Calculated properties

At the r²SCAN+D3(BJ) level, COS (space group R3m) (at 4.5 GPa) shows a mean atomic volume of 16 Å³ per atom.
In experiments on KHF2 (I4/mcm), the volume is 13.68 Å³/atom (diffraction). At the r2SCAN level, KHF2 (space group P63/mmc) shows a mean atomic volume of 17 Å³ per atom.
At the SevenNet-l3i5 (machine-learned potential) level, NpGa3 (space group Pm-3m) shows a mean atomic volume of 19 Å³ per atom.
At the PBEsol level, Sn4AgCu3Zr2 (space group C222) shows a mean atomic volume of 19 Å³ per atom.
Measurements on unstrained BP (F-43m) find a volume of 11.77 Å³/atom (diffraction). At the rev-vdW-DF2 level, BP (space group P63/mmc) ((0001) biaxial strain, ε = +1.5%) shows a mean atomic volume of 18 Å³ per atom.
According to N12, GaSr4Si3 (space group Pmm2) has a mean atomic volume of 27 Å³ per atom.
Experiment gives unstrained GaNi2Ti (Fm-3m) a volume of 12.71 Å³/atom (diffraction). At the r2SCAN level, GaNi2Ti (space group P4/mmm) ((001) biaxial strain, ε = -0.8%) shows a mean atomic volume of 13 Å³ per atom.
When unstrained PbS (Fm-3m) is measured, the volume is 25.98 Å³/atom (200 K, diffraction). At the PBEsol level, galena (PbS) (space group Fm-3m) ((110) biaxial strain, ε = +1%) shows a mean atomic volume of 26 Å³ per atom.
According to PBEsol, InPd2Li (space group Fm-3m) has a mean atomic volume of 15 Å³ per atom.
At the MACE-MPA-0 (machine-learned potential) level, Ni3PdB2 (space group Fmm2) shows a mean atomic volume of 10 Å³ per atom.
Measurements on TiPd3 (Pm-3m) find a volume of 13.94 Å³/atom (diffraction). According to rSCAN, L12 TiPd3 (space group Pm-3m) has a mean atomic volume of 15 Å³ per atom.
According to PBEsol, Al3PAs2 (space group I-4m2) has a mean atomic volume of 22 Å³ per atom.